compound; symmetry; experimental value; theory; result
In2S4Zn; P21; -; r2SCAN+rVV10; magnetic moment 0.00 μ_B/atom
MoSeO5; Cm; -; r²SCAN; formation enthalpy -1.43 eV/atom
ORb2; P21/c; ORb2 (Fm-3m): volume 25.52 Å³/atom (diffraction); r²SCAN; volume 26.0 A^3/atom
F6HfRb2; P-3m1; -; r²SCAN; formation enthalpy -3.72 eV/atom
CoCuF6; R-3; -; r²SCAN; "shear elastic modulus 53 GPa; elastic modulus 123 GPa"
Rb2Ga4O7; P-31m; -; r²SCAN; formation enthalpy -2.00 eV/atom
CsSe2Tl; I4/mcm; -; HSE; calculated E_gap 1.86 eV
GdPt3; Pm-3m; -; r²SCAN; calculated E_gap 0.00 eV
NaFe2O3F; Cm; -; r²SCAN; formation enthalpy -1.89 eV/atom
KLi6MoO6; R-3m; -; r²SCAN; formation enthalpy -2.08 eV/atom
F4LaRb; P4/mmm; -; r2SCANh; calculated E_gap 8.19 eV
CaSO4; Cmcm; density 2.96 g/cm³ (anhydrous), cohesive energy 2887.8 kJ/mol (298 K, enthalpy of atomisation at 298.15 K); GGA-PBE; "density 2.84 g/cm^3; formation energy ΔEcp relative to the most competing phases -209 meV/atom; crystal binding energy relative to isolated atoms 5.09 eV/atom"
Li5LuNd4S8Se2; P1; -; r²SCAN; "density 4.11 g/cm^3; formation energy ΔEcp relative to the most competing phases 38 meV/atom"
K2Te2Zn; I4/mmm; K2Te2Zn (Ibam): band gap 3.0 eV (powder, optical); r²SCAN; calculated E_gap 2.66 eV
HfRe2; P63/mmc; -; r²SCAN; compression modulus 276 GPa
FGd2NO; P-3m1; -; r²SCAN; formation enthalpy -3.10 eV/atom